Simulation summary

Sc4RuAu2Ga (R-3m) was studied in HSE, where its calculated band gap equals 0.00 eV.

RhNi3 (Pmmn) was studied in HSEsol (remark: doubtful: the cell isn't fully relaxed), where its magnetic moment equals 0.93 μB per atom.

C4H10F4PbS2 (P21/c) was studied in r²SCAN+D3(BJ) (remark: doubtful), where its hole mass (harmonic mean over directions) equals 7.688 m_e.

Within GGA-PBEsol, Sn2N3O10 (Cm) is found to have a density of states within about 0.4 eV of the Fermi level of 0.228 states/eV per atom.

HgZnS2 (P63mc) was studied in GGA-PBEsol, where its bulk modulus equals 67 GPa.

H3CdSCl3 (Pm) was studied in HLE16, where its calculated smallest direct gap equals 3.288 eV.

MgAu2SnS4 (P-42m) was studied in HSE, where its calculated band gap equals 0.67 eV.

Within rVV10, AsOF (Cc) ((100)-plane biaxial strain: +2%) is found to have a hole mass (harmonic mean over directions) of 1.458 m_e, an energy relative to the unstrained cell of 1.851 meV/atom and a mean in-plane stress, positive in tension of 0.853 GPa.

epsilon-Ag3Sn (Pmmn) ((100)-plane biaxial strain: -2%) was studied in HISS, where its density of states within about 0.2 eV of the Fermi level equals 0.194 states/eV per atom.

Mn7Pd9 (I4/mmm) (at 12 GPa) was studied in GGA-PBEsol (remark: not the ground state), where its density of states within about 0.4 eV of the Fermi level equals 0.553 states/eV per atom, its spin polarisation near the Fermi level equals -13.66 % and its largest spin moment on one atom equals 3.796 μB.

Within LDA, TiNi4Al5 (P4/mmm) is found to have a density of states within about 0.2 eV of the Fermi level of 0.504 states/eV per atom.

Mn2CoSi3 (Cmmm) (+4.5% [100] uniaxial strain, lateral dimensions fixed) was studied in GGA-PBEsol (remark: doubtful), where its energy relative to the unstrained cell equals 24.60 meV/atom.

γ-TeO2 (+2.25% shear deformation between [010] and [100]) was studied in TM, where its hole mass (harmonic mean over directions) equals 3.646 m_e.

Within vdW-DF-C09, MoO3-II is found to have a volume of 12.1 Å³ per atom. As measured, MoO3 (Pnma) has a volume of 12.69 Å³/atom (diffraction).

Within BLYP, Rh7Zn (Fm-3m) is found to have a formation energy of -0.09 eV per atom.

Within r²SCAN, Ba3Nb2TiO9 (P-3m1) is found to have a formation energy of -3.28 eV per atom.

Within GGA-PBEsol, YRuPt (Imma) is found to have a density of states within about 0.2 eV of the Fermi level of 0.727 states/eV per atom.

GaAl3P3As (P3m1) was studied in PBEsol+D3(BJ), where its bulk modulus equals 88 GPa.

Within LDA (VWN), B19 TiAu (uniaxial strain ε = +0.75% along [010]) is found to have a density of states within about 0.2 eV of the Fermi level of 1.210 states/eV per atom, a mean Fermi velocity of 2.554 10⁵ m/s, a spin polarisation near the Fermi level of 3.81 % and a largest spin moment on one atom of 0.391 μB. Measurements on TiAu (Pmma) find an ordered moment of 0.15 μB (for Ti, at 2 K, by neutron diffraction, on a polycrystal).

La2Ir4GeSi3 (P-4m2) ((001) plane strained biaxially by -3.6%, remaining dimensions unchanged) was studied in LAK (remark: doubtful), where its density of states within about 0.2 eV of the Fermi level equals 0.498 states/eV per atom.

LiBa2AgAs2 (P-6m2) was studied in GGA-PBEsol, where its volume equals 26.5 Å³ per atom.

RhTi4Al5 (P4/mmm) was studied in BEEF-vdW, where its elastic constant C33 equals 161.1 GPa, its elastic constant C44 equals 113.4 GPa, its Poisson's ratio (Hill average) equals 0.256, its longitudinal speed of sound in a polycrystal equals 6.966 km/s, its transverse speed of sound in a polycrystal equals 3.991 km/s and its elastic Debye temperature equals 526.5 K.

Within GGA-PBEsol, Nb3Ti4Ge4 (Immm) (in the unit cell of Nb3Co4Ge4) is found to have a density of states within about 0.4 eV of the Fermi level of 0.626 states/eV per atom.

Within r²SCAN, Ca2Ir4InSi3 (P-4m2) is found to have a calculated band gap of 0.00 eV.